Calculated properties

formula & symmetry & system & observed & theory & remark & result \\
\hline
scrutinyite-type stannic oxide(001) slab & - & film thickness 10.5 Å & - & r2SCAN meta-GGA & - & surface energy 1.73 J/m2 \\
zinc-blende CdSe & F-43m & - & CdSe (P63mc): formation enthalpy -144.4 kJ/mol (298 K, third-law analysis of optical vapour pressures and published emf data) & LAK & doubtful: it includes the strain energy of another functional's geometry & formation energy -0.83 eV/atom \\
stishovite (SiO2) & P42/mnm & (001) surface, 5.4 Å film & SiO2 (amorphous): electron affinity 0.9 eV (300 K, approximate) & HSE06@PBE & - & electron affinity 3.19 eV \\
CoNiGeSi(001) slab & P2$_1$/m, no. 11 & film thickness 11.9 Å & - & DFT (PBE) & - & work function 4.42 eV \\
Ta$_3$B$_4$ & Immm, no. 71 & - & volume 10.30 Å³/atom (diffraction) & DFT (PBEsol) & - & volume 10.2 Å³/atom \\
Sr$_2$HfSnO$_6$ & C2/m, no. 12 & F-for-O substitution (3-fold site), 4.17% F doping & - & HSE06+D3(BJ) & - & theoretical widest gap near the Fermi level 3.822 eV; theoretical gap between filled and empty levels 0.000 eV \\
CrZn$_2$Te$_3$(010) slab & Imm2, no. 44 & film thickness 19.8 Å & - & DFT (PBE) & - & surface energy 0.22 J/m2 \\
Pb2ZrTiO6 & Pmm2 & neutral O vacancy (next to 2 Zr), 30-atom cell & - & PBE0 & - & theoretical gap between filled and empty levels 2.363 eV \\
SnSi5C6 & Cm & - & - & DFT (PBE) & doubtful & hole mass (harmonic mean over directions) 0.725 m_e \\
B2 HfCo(110) slab & Pm-3m, no. 221 & film thickness 4.4 Å & - & DFT (PBEsol) & - & work function 3.85 eV \\
wurtzite copper iodide(10-10) slab & - & film thickness 14.5 Å & - & DFT (PBEsol) & - & surface energy 0.16 J/m2 \\
GdFeO3-type barium zirconium sulfide(100) slab & - & film thickness 7.1 Å & - & DFT (PBEsol) & - & ionization energy 6.03 eV \\